DFT results

[LDA] GeSi9 [R3m], -3% biaxial strain in the (0001) plane (remark: doubtful: the gap is so narrow that the bands may be crossed or inverted): computed E_g^dir = 1.473 eV
[HSE06@PBE] thortveitite-type YPS, ε_biax = -0.75% in the (100) plane: computed E_g^dir = 6.689 eV
[HSE06@PBE] ordered Ge0.375Si0.625 [Cm], at a pressure of 8 GPa: computed E_g^dir = 1.081 eV
[PBE] AlAs2B [R3m]: computed E_g^dir = 0.544 eV
[B3LYP] rock-salt RbI [Fm-3m], at 1 GPa: computed E_g^dir = 5.292 eV [expt.: RbI (NaCl structure, Fm-3m) at ambient pressure: band gap = 6.3 eV]
[HSE06@PBE] Br4Cs6O [R-3c], cell parameters taken from Rb6OBr4: computed E_g^dir = 3.613 eV
[PBEsol] BiLi2NbO6 [R3]: computed E_g^dir = 1.641 eV
[WC] ordered Ga0.6Al0.4As [I-4m2]: computed E_g^dir = 0.723 eV [expt.: Ga0.6Al0.4As (alloy, F-43m): band gap = 1.92 eV (film, 296 K, band-edge photoluminescence peak energy, composition by AES)]
[LDA] Cr2O3 [R-3c]: computed E_g^dir = 0.770 eV [expt.: Cr2O3 (corundum, R-3c): smallest direct gap = 3.2 eV (film, 300 K, UV-Vis-IR absorption)]
[HSEsol] Ge3O8Zr [C222]: computed E_g^dir = 3.992 eV
[optB88-vdW] lead(II) titanate [Pm-3m], at a pressure of 20 GPa: computed E_g^dir = 1.599 eV
[GW (G0W0 from PBEsol)] magnesium telluride [Fm-3m], +2% axial strain in the [111] direction: computed E_g^dir = 3.054 eV [expt.: unstrained MgTe (F-43m): band gap = 3.6 eV]